fct PtCo(110), 5.6 Å thick film; PBEsol; magnetization M 1.24 μB/atom
monoclinic Pt3PdS3Te (space group Pm), iron substitutional on platinum (next to 2 S and 2 Te), doped with 16.7% iron; r2SCAN (remark: doubtful: the moment doesn't fit the electron count, so bands are partly filled on this k-mesh); net magnetic moment of the simulation cell (spin only) 3.878 μ_B; largest atomic spin magnetic moment 3.032 μ_B
tetragonal WGeSi(110) (space group P4/mmm), 9.2 Å thick film; PBEsol; mean NN distance 2.549 angstrom; slab thickness d between the centres of the outermost atoms 7.277 angstrom; shortest interatomic contact 2.465 angstrom
Ag2S (space group P43212); PBEsol; average volume per atom 19.2 A^3/atom; vs experimental value: Ag2S (P21/c): volume = 18.95 Å³/atom (diffraction)
rhombohedral GeBi2Te4 (space group R-3m); rev-vdW-DF2; lattice parameter along the a axis 4.361 angstrom; length of lattice vector c 41.34 angstrom; density 7.324 g cm⁻³; mean NN distance 3.048 angstrom; average interlayer spacing 13.78 angstrom; vs experimental value: a = 4.328, c = 41.358 Å (powder XRD), density = 7.54 g/cm³ (hexagonal, experimental density)
C15 HfV2 (space group Fd-3m), Sc substituting for Hf, 1 in 8; r²SCAN+rVV10 (remark: doubtful); mean density of states in a window of roughly ±0.4 eV centred on EF 1.792 states/eV per atom
orthorhombic NiPtSi2(100) (space group Pmn21), 5.2 Å thick film; LDA; mean density of states in a window of roughly ±0.2 eV centred on EF 0.446 states/eV per atom
orthorhombic RhRu11 (space group Amm2), neutral hydrogen interstitial, supercell of 36 atoms, under ruthenium-rich conditions; MACE-MPA-0 (machine-learned potential); energy of formation 0.28 eV
KNaTiO3 (space group C2/c), neutral Na vacancy, 36-atom cell, from the pure elements; PBEsol; energy of formation 4.11 eV
hexagonal VWS4 (space group P-6m2), neutral lithium interstitial, 24-atom cell, μi = μi(pure element); LDA (remark: doubtful: it includes the strain energy of another functional's geometry); energy of formation -2.29 eV
1T-titanium(IV) selenide, 2D sheet, 5 monolayers; LDA; energy of cleavage 0.33 J m⁻²
rhombohedral Au5Sb (space group R32), lead substitutional on antimony, 1/4 substitution; PBEsol (remark: doubtful); ΔE_sub 0.00 eV
orthorhombic ScY2Sb3 (space group Immm); PBE; average volume per atom 28.5 A^3/atom
trigonal In2AsSb(11-20) (space group P3m1), 4.4 Å thick film; PBEsol; E_vac − E_VBM 5.15 eV
tetragonal SnSiO4(100) (space group P-421m), 9.1 Å thick film; HSE06@PBE; calculated minimum direct band gap 3.566 eV
gray antimony (Sb), (0001) surface plane, 7.4 Å thick film; PBE+SOC (remark: doubtful); mean density of states in a window of roughly ±0.2 eV centred on EF 0.103 states/eV per atom
WC-type niobium mononitride(11-20), 13.3 Å thick film; AM05 (remark: doubtful: it includes the strain energy of another functional's geometry); surface energy per unit area 3.06 J m⁻²
In2GaP3 (space group I-4m2), (100) surface, 6.1 Å film; HSE06@PBE; calculated minimum direct band gap 1.538 eV
fluorite-type barium difluoride, neutral fluorine vacancy, supercell of 24 atoms; PBEsol; net magnetic moment of the simulation cell (spin only) 1 μ_B; largest atomic spin magnetic moment 0.048 μ_B
cinnabar-type cadmium(II) telluride(10-10) (space group P3221), 5.3 Å thick film; PBE; mean NN distance 2.841 angstrom; slab thickness d between the centres of the outermost atoms 3.529 angstrom; shortest interatomic contact 2.835 angstrom
perovskite BaZrS3 (space group Pnma), (100) surface, 3.5 Å film; HSE06@PBE; calculated E_gap 1.90 eV; vs experimental value: bulk BaZrS3 (distorted perovskite, Pnma): band gap = 1.81 eV (ceramic, 300 K, photoluminescence)
orthorhombic IrRuO4 (space group Cmmm), chlorine substitutional on oxygen (next to 2 Ir and 1 Ru), doped at 1 in 16, biaxially strained by -1.5% in the (100) plane (tetragonal {110}); LAK; mean density of states in a window of roughly ±0.4 eV centred on EF 0.486 states/eV per atom
3R-copper indium oxide(11-20), 8.3 Å thick film; MACE-MPA-0 (machine-learned potential); surface energy per unit area 0.84 J m⁻²
tetragonal AlHf2 (space group I4/mcm); AM05; mean density of states in a window of roughly ±0.4 eV centred on EF 0.990 states/eV per atom